Calculations on Ir2PtPdSi4 (Pm, monoclinic) ((001)-plane biaxial strain: -1.6%) with DFT-PBEsol yield a cell volume per atom of 14 Å³ per atom.
With DFT-PBEsol, we obtain for MgZnO2 (P4mm) a formation energy per atom of -2.1 eV atom⁻¹.
Calculations on Ge3Si3N8 (P-6) (-2% biaxial strain in the (0001) plane) with LAK yield a harmonic average of the effective mass of holes over crystal directions of 1.320 m0.
Calculations on zinc-blende MgO with DFT-r2SCAN yield a K_0 of 125 GPa. In the lab, MgO (NaCl-type cubic, Fm-3m) shows a bulk modulus of 160 GPa (powder, 300 K, synchrotron XRD in diamond-anvil cell).
Calculations on CsAlSeTe (Fmmm, orthorhombic) with DFT-PBE yield a lattice parameter a of 6.994 Å, a unit-cell parameter b of 12.42 Å, a lattice parameter c of 13.16 Å, a calculated density of 4.257 g/cm3 and a mean nearest-neighbor separation of 2.772 Å.
Calculations on elpasolite Cs2LiYCl6 (ε_[110] = -1%, uniaxial) with PET-MAD-S 1.6 (machine-learned potential) yield a strain energy per atom of 0.328 meV atom⁻¹ and a longitudinal stress in uniaxial tension (+) or compression (−) of -0.360 GPa.
With DFT-PBEsol, we obtain for cubic perovskite YAlO3 a K_0 of 215 GPa. In the lab, YAlO3 (GdFeO3-type perovskite, Pnma) shows a bulk modulus of 192 GPa (isothermal, from high-pressure compression).
With r²SCAN+D3(BJ), we obtain for NbWSSe3 (P3m1, trigonal) ((0001)-plane biaxial strain: +1%) a near-Fermi-level density of states (DOS, window half-width ≈ 0.2 eV) of 0.480 states/eV per atom, a strain energy per atom of 2.822 meV atom⁻¹ and an average in-plane stress (σ_xx + σ_yy)/2 (tensile > 0) of 2.297 GPa.
With DFT-r2SCAN, we obtain for TiSi3O8 (P-3m1, trigonal) (P3m1 ordered phase, 20% dissimilar pairs) (remark: doubtful: it includes the strain energy of another functional's geometry) a total energy with respect to the P3m1 configuration with 50% unlike-atom pairs of 14.93 meV atom⁻¹.
With PET-MAD-S 1.6 (machine-learned potential), we obtain for PtPdSi (Amm2, orthorhombic) ((001)-plane biaxial strain: -0.8%) a strain energy per atom of 0.872 meV atom⁻¹ and an average in-plane stress (σ_xx + σ_yy)/2 (tensile > 0) of -1.192 GPa.
Calculations on LaRu2As2 (I4/mmm, tetragonal) (at the lattice parameters of LaRu2Si2) with DFT-PBE yield a near-Fermi-level density of states (DOS, window half-width ≈ 0.2 eV) of 0.465 states/eV per atom, an isotropically averaged Drude plasma energy of 3.707 eV, an in-plane Drude plasma frequency of 2.934 eV, a c-axis Drude plasma frequency of 4.901 eV, a bulk resistivity × MFP, directional mean of 16.28 10⁻¹⁶ Ω m² and an ab-plane ρ × λ of 22.78 10⁻¹⁶ Ω m².
With GW (G0W0 from PBE), we obtain for Al2PAs (P3m1, trigonal) a theoretical direct gap E_g,dir of 2.948 eV.